DFT results

* Mg2Pd2Ga3 [C2/m]: r²SCAN density 6.586 g/cm³, mean distance to the nearest neighbour 2.575 Å, lattice constant a 9.292 Å, lattice constant b 4.096 Å, lattice constant c 6.676 Å, β of the conventional cell 110.9 °
* HfSiC2 [Pmm2]: r²SCAN density 7.713 g/cm³, mean distance to the nearest neighbour 1.834 Å, lattice constant a 2.652 Å, lattice constant b 3.077 Å, lattice constant c 6.084 Å, mean distance from the Hf site to its 2 nearest neighbours 2.263 Å
* ordered IrNiGe0.5Si0.5 [P4mm]: GGA-PBEsol density 13.24 g/cm³, mean distance to the nearest neighbour 2.346 Å, lattice constant a 3.536 Å, lattice constant c 6.048 Å, mean distance from the Ir site to its 13 nearest neighbours 2.770 Å
* ordered Mg0.25Zn0.25Hg0.5Se0.25Te0.75 [Pm]: HSE density 6.287 g/cm³, mean distance to the nearest neighbour 2.664 Å
* YPd2Bi [Pm-3m]: r²SCAN density 9.982 g/cm³, mean distance to the nearest neighbour 2.949 Å, lattice constant a 6.978 Å
* MgGaB4 [P6/mmm]: r²SCAN density 4.091 g/cm³, mean distance to the nearest neighbour 2.002 Å, lattice constant a 3.069 Å, lattice constant c 6.832 Å, mean distance from the Ga site to its 12 nearest neighbours 2.432 Å
* LiCd2GaS4 [I-42m]: HSE density 3.905 g/cm³, mean distance to the nearest neighbour 2.376 Å, lattice constant a 5.756 Å, lattice constant c 11.03 Å, mean distance from the S site to its 4 nearest neighbours 2.462 Å
* AgSnAs [C2]: r²SCAN density 6.611 g/cm³, mean distance to the nearest neighbour 2.558 Å, lattice constant a 7.593 Å, lattice constant b 6.661 Å, lattice constant c 6.760 Å, β of the conventional cell 117.6 °
* ordered PbZnS0.5Te1.5 [R3m]: r²SCAN density 5.928 g/cm³, mean distance to the nearest neighbour 2.707 Å, lattice constant a 4.198 Å, lattice constant c 52.85 Å, mean distance from the Pb site to its 4 nearest neighbours 3.149 Å
* TaRh2 [Cmcm]: r²SCAN density 14.23 g/cm³, mean distance to the nearest neighbour 2.674 Å, lattice constant a 3.807 Å, lattice constant b 12.05 Å, lattice constant c 3.936 Å, shortest distance from Rh to another atom 2.637 Å
* Mg4SnS3Te2 [R3m]: r²SCAN+rVV10 density 4.273 g/cm³, mean distance to the nearest neighbour 2.734 Å, lattice constant a 3.942 Å, lattice constant c 49.15 Å, mean distance from the Mg site to its 6 nearest neighbours 2.763 Å
* Sc4RuNi2Zn [R-3m]: r²SCAN density 5.836 g/cm³, mean distance to the nearest neighbour 2.719 Å, lattice constant a 4.525 Å, lattice constant c 22.32 Å, mean distance from the Ni site to its 14 nearest neighbours 2.962 Å
* PbMoF6 [R-3]: r²SCAN (remark: doubtful: two programs disagree under PBEsol) density 5.213 g/cm³, lattice constant a 5.424 Å, lattice constant c 15.65 Å
* PbCd2SSe2 [Cm]: HSE density 5.572 g/cm³, mean distance to the nearest neighbour 2.639 Å, lattice constant a 14.74 Å, lattice constant b 4.318 Å, lattice constant c 6.261 Å, β of the conventional cell 111.6 °
* HfIr6Sn [Cmmm], Cmmm order: r²SCAN density 19.51 g/cm³, mean distance to the nearest neighbour 2.769 Å, lattice constant a 5.593 Å, lattice constant b 16.78 Å, lattice constant c 7.894 Å
* ZnHfO3 [Amm2]: GGA-PBEsol density 5.783 g/cm³, mean distance to the nearest neighbour 1.952 Å, lattice constant a 3.255 Å, lattice constant b 5.702 Å, lattice constant c 9.031 Å, mean distance from the Hf site to its 4 nearest neighbours 1.938 Å
* Pd6PbSb [C2/m], atomic ordering with C2/m symmetry: r²SCAN density 12.08 g/cm³, mean distance to the nearest neighbour 2.828 Å, lattice constant a 11.45 Å, lattice constant b 8.102 Å, lattice constant c 9.060 Å, β of the conventional cell 108.4 °
* Rb2InBiCl6 [Fm-3m]: HSE density 3.207 g/cm³, mean distance to the nearest neighbour 2.993 Å, lattice constant a 11.36 Å, mean distance from the Cl site to its 2 nearest neighbours 2.839 Å
* La4Ni8CuAgSb6 [I-42m]: r²SCAN density 8.243 g/cm³, mean distance to the nearest neighbour 2.652 Å, lattice constant a 6.235 Å, lattice constant c 19.97 Å, mean distance from the Cu site to its 4 nearest neighbours 2.415 Å
* Ni2GeS4 [Fd-3m], +1.5% biaxial strain parallel to (001): r²SCAN density 4.503 g/cm³, mean distance to the nearest neighbour 2.306 Å, shortest distance from S to its first shell of neighbours 2.301 Å, longest distance from S to its first shell of neighbours 2.347 Å, strain normal to the (001) plane -2.349 %
* Co3Ga [Immm]: GGA-PBEsol density 9.099 g/cm³, mean distance to the nearest neighbour 2.439 Å, lattice constant a 2.885 Å, lattice constant b 3.933 Å, lattice constant c 7.928 Å, mean distance from the Co site to its 14 nearest neighbours 2.607 Å
* vacancy-ordered double perovskite Cs2SnBr6 [Fm-3m]: r²SCAN density 4.339 g/cm³, mean distance to the nearest neighbour 2.908 Å, lattice constant a 10.98 Å, mean distance from the Sn site to its 6 nearest neighbours 2.630 Å [measured: a = 10.77 Å (powder, diffraction)]
* Ta2GeSeTe [P3m1]: r²SCAN+D3(BJ) density 9.590 g/cm³, mean distance to the nearest neighbour 2.621 Å, lattice constant a 3.684 Å, lattice constant c 9.446 Å, mean distance from the Ge site to its 6 nearest neighbours 2.546 Å
* MgSnH6 [R-3]: HSE density 2.833 g/cm³, mean distance to the nearest neighbour 1.854 Å, lattice constant a 4.821 Å, lattice constant c 13.03 Å, mean distance from the H site to its 2 nearest neighbours 1.887 Å